Calculated properties

compound & symmetry & case & expt. & method & remark & calculated minimum vertical band gap [eV] \\
\hline
CsKRbIrH6 & F-43m & - & - & r2SCAN+SOC & - & 3.189 \\
zincblende MgTe & - & using the MnTe cell parameters & unstrained MgTe (F-43m): band gap = 3.5 eV (quoted in the Experimental column of Table 1) & HSE06 & - & 3.372 \\
Al$_7$P$_2$As$_3$Sb$_2$ & #160 & (10$\bar{1}$0) plane strained biaxially by +3%, remaining dimensions unchanged & - & PBE0-1/3 & - & 2.039 \\
ZnAl2O4 spinel & Fd-3m & -2.25% uniaxial strain along [110], other dimensions held & - & TPSSh & - & 5.270 \\
Ga$_7$Sb$_5$As$_2$ & #160 & at 2 GPa & - & HSE06 & - & 0.296 \\
Ba3CaTa2O9 & P-3m1 & +3% shear strain between [1-100] and [11-20] & - & r2SCAN+SOC & - & 3.889 \\
CsNbCl$_6$ & #148 & at 2 GPa & - & DD-PBE0+SOC & - & 4.437 \\
HfSnS$_4$ & #156 & (0001) in-plane biaxial strain of +1.5% & - & evGW0@r2SCAN & - & 2.965 \\
Mg$_2$HfTiO$_6$ & #146 & -0.75% axial strain in the [0001] direction & - & HSE06 & - & 5.516 \\
BeTe & #136 & - & BeTe (F-43m): smallest direct gap = 4.2 eV & RS-DDH & - & 3.051 \\
PbGe$_2$Si$_2$ & #44 & - & - & HISS & doubtful & 0.465 \\
ZnHgSeTe & #156 & (001) in-plane biaxial strain of +1.5% & - & HSE06 & - & 0.235 \\
Na2SrPbCl6 & R3 & +2.25% shear strain between [11-20] and [1-100] & - & HSE06 & - & 5.376 \\
Cs$_2$Bi$_2$O$_5$ & #1 & [100] axis strained by -2.25%, remaining dimensions unchanged & - & PBEsol & - & 1.809 \\
orthorhombic SiS$_2$ & - & -1.5% axial strain in the [100] direction & - & HSE06+D3 & - & 4.512 \\
RbTl$_2$NbSe$_4$ & #121 & at 2 GPa & - & r2SCANh & - & 2.586 \\